Li2Sn5 (P4/mbm): calculated and measured properties

### Volume
| source | value | notes |
|---|---|---|
| r2SCAN+rVV10 | 23.12 Å³/atom | calculated |
| PBEsol | 22.93 Å³/atom | calculated |
| PET-OMAD-S (machine-learned potential) | 22.87 Å³/atom | calculated |
| PBE | 24.2 Å³/atom | calculated |
| vdW-DF-cx | 23.8 Å³/atom | calculated |
| PET-OMat-S (machine-learned potential) | 23.99 Å³/atom | calculated |
| r2SCAN | 23.46 Å³/atom | calculated |
| PBE+D3(BJ) | 23.02 Å³/atom | calculated |
| PET-MAD-S 1.6 (machine-learned potential) | 23.49 Å³/atom | calculated |
| AM05 | 23.28 Å³/atom | calculated |
| expt. | 23.56 Å³/atom | diffraction |

### Lattice constant c
| source | value | notes |
|---|---|---|
| r2SCAN | 3.13 Å | calculated |
| PBEsol | 3.077 Å | calculated |
| expt. | 3.125 Å | diffraction |

### Lattice constant a
| source | value | notes |
|---|---|---|
| r2SCAN | 10.23 Å | calculated |
| PBEsol | 10.21 Å | calculated |
| expt. | 10.274 Å | diffraction |